Simulation summary

| Formula | Symmetry | System | Method | Volume per atom [Å³/atom] | expt. |
|---|---|---|---|---|---|
| RhCoCuNi | Pmm2 | Pmm2 order with 100% unlike pairs | DFT-PBE | 12 | - |
| Zr2HfTiO8 | P1 | -0.5% biaxial strain in the (100) plane | SevenNet-l3i5 (machine-learned potential) | 12 | - |
| Al2NP | P3m1 | at 10 GPa | DFT-PBE | 14 | - |
| InAuO | Cmme | -2% biaxial strain in the (100) plane | PET-MAD-S 1.6 (machine-learned potential) | 20 | - |
| HfGe | Fm-3m | - | DFT-PBEsol | 19 | - |
| Ge4SSe3 | Pmc21 | - | rev-vdW-DF2 | 23 | - |
| CoNi7Si4 | P-3m1 | at 5 GPa | DFT-PBE | 11 | - |
| CdI2-type MgI2 | P-3m1 | +1% biaxial strain in the (0001) plane | CHGNet 0.3.0+D3(BJ) (machine-learned potential) | 33 | unstrained MgI2 (P-3m1): volume 34.18 Å³/atom (150 K, diffraction) |
| LiAgAu2Br8 | P-1 | - | PBE+D3(BJ) | 27 | - |
| W2AlNi | Pmm2 | at 8 GPa | MACE-MPA-0 (machine-learned potential) | 14 | - |
| trigonal PtBi2 | P31m | -1% biaxial strain in the (0001) plane | DFT-PBE | 27 | unstrained PtBi2 (Pa-3): volume 25.09 Å³/atom (diffraction) |
| Ir11Ni | P-6m2 | at 6 GPa | GFN1-xTB (tight binding) | 15 | - |
| BaSnO2 | P4mm | -2.25% biaxial strain in the (001) plane | PET-OMAD-S (machine-learned potential) | 18 | - |
| IrNi3Si4 | Pm | - | DFT (LDA) | 12 | - |
| fluorite-type CoSi2 | Fm-3m | -1.5% biaxial strain in the (001) plane | AM05 | 12 | unstrained CoSi2 (Fm-3m): volume 12.87 Å³/atom (diffraction) |
| SiGe | R3m | +1% biaxial strain in the (0001) plane | Tersoff (force field) | 22 | - |